Computed values

LaInRb2I6 (R3), at p = 1 GPa; optB86b-vdW; calculated Eg (direct): 2.423 eV
ZnAg3 (I4/mmm); DFT (LDA); density of states N(E) averaged over approximately EF ± 0.2 eV: 0.266 states/eV per atom; ⟨vF⟩: 13.29 10⁵ m/s
Al4NbTi (F-43m); rev-vdW-DF2 (remark: without LO-TO splitting); ω_max(Γ): 553 cm^-1
Cu2BaAsP (I4mm); DFT (PBEsol); atomic volume: 19.1 Å³ per atom
Mg2GeSe4 (Fd-3m); DFT (PBEsol); wavenumber of the lowest-lying optical phonon at the Brillouin zone centre (negative if imaginary): 51.50 cm^-1
Ca5SeS3Te (Cm); WC (remark: doubtful: it includes the strain energy of another functional's geometry); formation energy: -2.03 eV per atom
TiZrHf2Se8 (P3m1); HSE06+D3(BJ); calculated band gap: 0.37 eV
TiBaAs2O8 (P-3m1); DD-r2SCANH; calculated band gap: 5.57 eV
BiSrCdAsO6 (R3); DFT (PBEsol) (remark: without LO-TO splitting); ω_max(Γ): 661 cm^-1
AuF2 (gold difluoride) (Cmce), uniaxially strained by -2% along [001]; r2SCAN+D3(BJ) (remark: without LO-TO splitting); ω_max(Γ): 493 cm^-1
zinc-blende BP (F-43m), -3.6% uniaxial strain along [001]; BLYP; atomic volume: 11.9 Å³ per atom [lab value: unstrained BP (F-43m): volume 11.68 Å³/atom (diffraction)]
Pd (palladium) (Fm-3m); hybrid DFT (HSE06); density of states N(E) averaged over approximately EF ± 0.4 eV: 1.406 states/eV per atom
AlAg2Sr2 (Immm); DFT (r2SCAN); unit-cell parameter a: 4.619 Å; cell parameter along the b axis: 6.018 Å; length of lattice vector c: 9.771 Å; mass per unit volume: 5.110 g/cm³; nearest-neighbor distance averaged over all atoms: 2.986 Å
Rh3La2Ge (R-3m); PBEsol+DMFT; largest lasting magnetic moment of any d shell in the paramagnetic regime: 0.042 Bohr magnetons; largest instantaneous d-shell magnetic moment: 1.204 Bohr magnetons; mass enhancement factor: 1.060
SnScSbTe4 (R3m), uniaxially strained by -1% along [0001]; r2SCAN+rVV10; calculated band gap: 0.44 eV
CuBa2O2F2 (I4/mmm); vdW-DF2; atomic volume: 17.4 Å³ per atom
VNIBr3 (P-1); rVV10; mass per unit volume: 4.161 g/cm³; nearest-neighbor distance averaged over all atoms: 2.130 Å; unit-cell parameter a: 6.416 Å; cell parameter along the b axis: 7.790 Å; length of lattice vector c: 8.121 Å; mean distance between the Br site and its first-shell neighbors: 2.531 Å
Na2CsAs (Fm-3m); DFT (PBEsol) (remark: without LO-TO splitting); ω_max(Γ): 136 cm^-1
L21 AlCo2Ti, (001) in-plane biaxial strain of +3.6%, no out-of-plane cell relaxation; EAM (force field); elastic strain energy: 21.18 meV atom⁻¹; ⟨σ∥⟩ (tension positive): 6.015 GPa
YLuO4 (Cm); DFT (r2SCAN); unit-cell parameter a: 6.770 Å; cell parameter along the b axis: 3.650 Å; length of lattice vector c: 6.102 Å; mass per unit volume: 7.262 g/cm³; nearest-neighbor distance averaged over all atoms: 1.974 Å; angle β between the conventional lattice vectors a and c: 96.04 deg
Cd2Zn2SSe3 (P3m1); N12-SX; calculated band gap: 1.94 eV
ScHgRbF6 (P312); DFT (r2SCAN); wavenumber of the lowest-lying optical phonon at the Brillouin zone centre (negative if imaginary): 41.11 cm^-1; orientationally averaged electronic relative permittivity εr,∞: 2.141; isotropically averaged refractive index n(λ → ∞): 1.463; birefringence (ne − no): -0.104
TiHf2S5Se (Cm), uniaxial ε_[100] = +4.5%, ε⊥ = 0; RS-DDH; calculated Eg (direct): 1.164 eV
TiAg2CdS4 (I-4); DFT (PBEsol); calculated Eg (direct): 1.443 eV
SnNi3N (Pm-3m), +1.5% equibiaxial strain in (111); BLYP; atomic volume: 12.7 Å³ per atom
CuSiO3 (copper metasilicate) (Pmma), -0.5% equibiaxial strain in (001); HSE06+D3(BJ) (remark: not the ground state); largest on-site spin moment: 0.777 Bohr magnetons; elastic strain energy: 0.344 meV atom⁻¹; ⟨σ∥⟩ (tension positive): -0.979 GPa
Al5P2Sb3 (C2); DFT (LDA) (remark: doubtful: it includes the strain energy of another functional's geometry); formation energy: -0.30 eV per atom
TaSn2ScO6 (Amm2); DFT (r2SCAN); formation energy: -2.51 eV per atom
Pt4Ge (Cmmm); DFT (r2SCAN); density of states N(E) averaged over approximately EF ± 0.4 eV: 0.519 states/eV per atom; maximum phonon frequency at Γ (simulation cell): 256.4 cm^-1
CrV2Ti (P4/mmm); DFT (PBEsol); formation energy: 0.02 eV per atom
CsOsF6 (cesium hexafluoroosmate(V)) (R-3m), +3.6% [1-100]/[11-20] shear strain; SOGGA (remark: without LO-TO splitting); ω_max(Γ): 669 cm^-1
Ga5AlCo4Ir2 (I4/mmm); r2SCAN+rVV10; atomic volume: 12.3 Å³ per atom